According to PBEsol, BaSr5SSe3Te2 (Cm) has an atomic volume of 32.1 Å3/atom.
According to r2SCAN-L, OsHI6 (C2/m) (at 2 GPa) has a computed electronic band gap of 0.00 eV.
At the mBEEF level, TiNbB4 (P6/mmm, No. 191) shows an atomic volume of 8.8 Å3/atom.
According to PBEsol, In4NAs2Sb (R3m, No. 160) has a softest optical mode frequency at q = 0 (negative if unstable) of 28.04 cm⁻¹.
According to LDA, Rb2KTlCl4 (P2/m) has a Hill shear modulus of 9.92 GPa, a VRH Young's modulus of 26.20 GPa, a Poisson's ratio (Voigt–Reuss–Hill average) of 0.320, a polycrystalline P-wave velocity of 3.154 km s⁻¹ and a polycrystalline shear wave velocity of 1.623 km s⁻¹.
At the vdW-DF-C09 level, InLiSeTe (R3m, No. 160) shows a conduction-band effective mass of 0.12 m0.
At the GFN1-xTB (tight binding) level, Ag2TeI4 (I4/m, No. 87) (ε_biax = +1.6% in the (100) plane) shows a computed electronic band gap of 2.56 eV.
According to SCAN, Ti2GeSi3 (P4/mmm) has a formation enthalpy of -0.30 eV/atom.
According to PBEsol, CoRh2Ni (I-4m2) (on the lattice of CoRh2Pt) (remark: without LO-TO splitting) has a highest-frequency Γ mode without LO–TO splitting of 196 cm⁻¹.
At the PBEsol level, WBaF6 (R-3m, No. 166) (remark: doubtful: it relaxed to a cell whose proportions differ from the given one's by over 8%) shows a Hill shear modulus of 16.96 GPa, a VRH Young's modulus of 46.20 GPa, a c11 of 85.06 GPa, a c12 of 42.94 GPa, a c13 of 40.14 GPa and a c33 of 86.43 GPa.
At the PET-OMAD-S (machine-learned potential) level, ordered Si0.5Ge0.25Sn0.25 (Cm, No. 8) shows an atomic volume of 19.1 Å3/atom.
According to LDA, Ru2Si (Fm-3m) has an atomic volume of 14.1 Å3/atom.
At the rVV10 level, PtSn2S3Se3 (P3m1, No. 156) ([0001] axis strained uniaxially by +2.4%) shows an atomic volume of 24.0 Å3/atom.
At the PBEsol level, Ir6Zn3ZrAl2 (Immm) (+1.5% biaxial strain in the (100) plane) shows a softest optical mode frequency at q = 0 (negative if unstable) of 85.08 cm⁻¹.
At the r²SCAN level, ordered Ba0.75Sr0.25 (P-6m2, No. 187) shows a mean density of states in a window of roughly ±0.2 eV centred on E_F of 1.512 states/eV per atom, a direction-averaged Drude plasma frequency of 1.750 eV, an in-plane Drude plasma frequency of 1.680 eV, a free-carrier plasma energy in the c direction of 1.884 eV, a direction-averaged resistivity scaling figure of merit (ρ_0λ) of 38.68 10⁻¹⁶ Ω m² and a product of resistivity and electron mean free path in the ab plane of 42.32 10⁻¹⁶ Ω m².
At the r²SCAN level, Cr3V2 (I4/mmm, No. 139) (ε_biax = -1% in the (110) plane) shows an atomic volume of 11.9 Å3/atom.
At the r2SCAN+SOC level, Y2IrSi (Amm2) (-2% uniaxial strain along [001]) shows a mean density of states in a window of roughly ±0.2 eV centred on E_F of 0.646 states/eV per atom, a Fermi velocity averaged over the Fermi surface of 3.223 10⁵ m/s, a strain energy E_s of 1.722 meV per atom and a uniaxial normal stress (compression negative) of -1.331 GPa.
At the PET-OMat-S (machine-learned potential) level, ordered Zr2Si0.75Ge0.25 (P422, No. 89) (remark: without LO-TO splitting) shows a highest-frequency Γ mode without LO–TO splitting of 330 cm⁻¹.
At the r²SCAN level, BeZnSe2 (I-42d, No. 122) (shear strain of +4.5% between the [110] and [001] directions) (remark: without LO-TO splitting) shows a highest-frequency Γ mode without LO–TO splitting of 519 cm⁻¹.
In the lab, SrH2 (Pnma) shows a volume of 14.93 Å³/atom (293 K, diffraction). According to PBEsol, cotunnite-type SrH2 (Pnma) has an atomic volume of 14.3 Å3/atom.
In the lab, In2Ba3O6 (I4/mmm) shows a band gap of 2.8 eV (tetragonal, powder). According to MS1, In2Ba3O6 (I4/mmm, No. 139) has a computed electronic band gap of 1.13 eV.
At the r²SCAN level, ScZn2LiO4 (I-42m, No. 121) shows a ρ_calc of 4.295 g/cm3, a mean distance to the closest neighbouring atom of 1.976 angstrom, a lattice parameter a of 4.548 angstrom, a unit cell dimension c of 9.222 angstrom and an average of the 4 shortest interatomic distances from the Sc site of 1.984 angstrom.
According to HSE06, ordered Cs1.5Rb0.5S (P-4m2, No. 115) (pressure: 1 GPa) has a computed E_g^dir of 2.939 eV.
According to PBEsol, In2GdRbI6 (R3, No. 146) has an atomic volume of 45.7 Å3/atom.